Within r2SCAN, CrMn5RhIr5Pd (I4mm) is found to have an enthalpy of formation of -0.4 eV atom⁻¹.

Within r2SCAN, Mg$_6$SiO$_8$ (#225) is found to have a magnetization M of 0.0 μ_B/atom.

Within HSE06, as a correction to r2SCAN+rVV10, a (0001) slab of W$_3$IrYSe$_{12}$ (#149) is found to have a HSE06 ionization potential of the most stable surface of 5.91 eV and an electron affinity χ calculated with HSE06 of 4.53 eV.

As measured, SrNbO3 (Pnma) has a volume of 13.07 Å³/atom (diffraction). Within r2SCAN, SrNbO3 (Cmcm) is found to have a volume of 13 Å3/atom.

Within r2SCAN+rVV10, the (116) surface of CdBe4Te5 (I-4m2) (remark: perhaps lowered by a distortion) is found to have a γ$_{surf}$ of 0.6 J/m².

When Cu2CdSiS4 (wurtz-stannite, Pmn21) is measured, the band gap is 2.45 eV (300 K, indirect). Cu2CdSiS4 (I-4) was studied in HSE06, where its calculated band gap equals 2.6 eV.

BiTeO$_3$I (#31) was studied in HSE06, where its magnetization M equals 0.0 μ_B/atom.

Within r2SCAN, a (110) slab of AlHfMn$_2$ (#225) is found to have an E$_{vac}$ − E$_F$ of 4.1 eV.

Within r2SCAN, Tl3In5S8 (Cc) is found to have a volume of 28 Å3/atom.

Zr$_3$P (#86) was studied in r2SCAN, where its volume equals 20 Å3/atom.

NbCuO$_3$ (#2) was studied in r2SCAN, where its average surface energy of the equilibrium crystal shape equals 0.60 J/m², its area fraction of the dominant facet family in the Wulff shape equals 24 %, its flatness of the minimum-surface-energy crystal shape equals 1.12, its elongation of the crystal's equilibrium form equals 1.1, its Wadell sphericity of the Wulff polyhedron equals 0.90 and its formation energy ΔE$_f$ for a 5 nm crystallite equals -2.056 eV atom⁻¹.

Within r2SCAN, K$_2$Si$_2$O$_5$ (#72) is found to have a magnetization M of 0.0 μ_B/atom.

Within HSE06, SnZr$_2$O$_6$ (#136) is found to have a volume of 13 Å3/atom.

Within r2SCAN, TaGeAs (#129) is found to have a G of 106 GPa and a Young's modulus (Y) of 259 GPa.

Within HSE06, Ta$_2$BiAg$_3$Cs$_6$Te$_{12}$ (#70) is found to have a calculated band gap of 0.0 eV.

Within HSE06, FeMoGe (#216) is found to have a calculated band gap of 0.6 eV.

Within r2SCAN, ScTi3N2 (P63/mmc) is found to have a magnetization M of 0.0 μ_B/atom.

Within r2SCAN, Ni$_4$ZrAs$_2$ (#136) is found to have an enthalpy of formation of -0.6 eV atom⁻¹.

Cu$_3$PSe$_3$S (#31) was studied in r2SCAN, where its G equals 33 GPa and its Young's modulus (Y) equals 87 GPa.

Within r2SCAN, Al$_7$Fe$_6$ (#166) is found to have a magnetization M of 0.0 μ_B/atom.

BiMgCs (#62) was studied in G0W0 with spin-orbit coupling, where its calculated band gap equals 0.4 eV.

Cd$_{10}$P$_2$O$_4$S$_9$F$_4$ (#1) was studied in r2SCAN+rVV10, where its magnetization M equals 0.0 μ_B/atom.

Be$_7$Co$_4$V$_3$Si (#225) was studied in r2SCAN, where its calculated band gap equals 0.0 eV.

Hf2IrN2 (I4/mmm) was studied in r2SCAN, where its enthalpy of formation equals -1.6 eV atom⁻¹.

InBO$_3$ (#182) was studied in r2SCAN, where its magnetization M equals 0.0 μ_B/atom.

Ba4As3 (I-43d) was studied in PBEsol, where its volume equals 34 Å3/atom.

Zr$_2$Lu$_2$O$_7$ (#2) (non-spin-polarized) was studied in r2SCAN, where its volume equals 15 Å3/atom.

Al$_2$ZnGeP$_4$ (#121) was studied in HSE06, where its calculated smallest direct band-gap energy E$_g$,dir equals 2.29 eV, its calculated band gap with SOC equals 2.03 eV, its calculated density equals 3.23 g/cm^3 and its E$_{hull}$ (compound itself excluded from the hull) equals 4 meV/atom.

Zr$_3$CrN$_6$ (#36) was studied in r2SCAN, where its calculated smallest direct band-gap energy E$_g$,dir equals 1.46 eV.

Within r2SCAN, CoPrGe (#129) (non-spin-polarized) is found to have an enthalpy of formation of -0.5 eV atom⁻¹.

Ga$_{16}$PdNi$_7$S$_{32}$ (#12) was studied in r2SCAN+rVV10, where its calculated density equals 4.04 g/cm^3, its E$_{hull}$ (compound itself excluded from the hull) equals 14 meV/atom and its E$_{coh}$ per atom equals 4.05 eV atom⁻¹.

MgDy$_2$GeO$_6$ (#14) was studied in HSE06, where its calculated density equals 7.91 g/cm^3 and its E$_{hull}$ (compound itself excluded from the hull) equals 8 meV/atom.